Calculated properties

GaPt₃ (space group Imma) | GGA-PBE | ΔEf -0.44 eV/atom; vs observed: GaPt3 (Pm-3m): formation enthalpy = -165 kJ/mol (powder, direct synthesis calorimetry at 1373 K)